Simulation summary

formula	symmetry	system	theory	remark	result	observed
ramsdellite TiO2	Pnma	-	GFN1-xTB (tight binding)	-	calculated largest Eg near the Fermi energy 1.964 eV; calculated electronic gap between occupied and empty levels 1.964 eV	TiO2 (I41/amd): optical gap 3.2 eV (the edge, not the first allowed direct transition, at room temperature, by optical absorption)
intermetallic Au2In3	P6_3/mmc	-	HSE06 hybrid DFT	doubtful: it includes the strain energy of another functional's geometry	formation energy from the elements -0.25 eV per atom	-
intermetallic Ta10Nb	-	slab cut parallel to the (001) plane, around 7 Å thick, {510} surface in the parent cubic setting	vdW-DF3-opt1	-	work function Φ 4.02 eV	-
(100)-oriented ordered Mg0.5Hg0.5Te surface	Pmn2_1	slab thickness = 6.9 Å	PET-MAD-S 1.6 (machine-learned potential)	-	γ_surf 0.31 J/m2	-
(10-11)-oriented μ-phase Ta6Ni7 surface	-	slab thickness = 12.3 Å	HSE06 hybrid DFT	-	DOS near EF (about ±0.2 eV) 0.668 states/eV per atom	-
In5N2AsSb2	Cm	(010) surface, 6.0 Å film	r2SCAN+SOC	-	VBM depth below vacuum 4.99 eV	-
SrYSe2F	P4/nmm	-	HSE06 hybrid DFT	-	a 4.101 Å; lattice constant c 14.47 Å; calculated density 4.825 g/cm³; average distance from each atom to its closest neighbor 2.621 Å; minimum distance between any two atoms 2.490 Å	-
Hf2V3Fe	R-3m	-	DFT (PBEsol)	-	DOS near EF (about ±0.4 eV) 1.017 states/eV per atom	-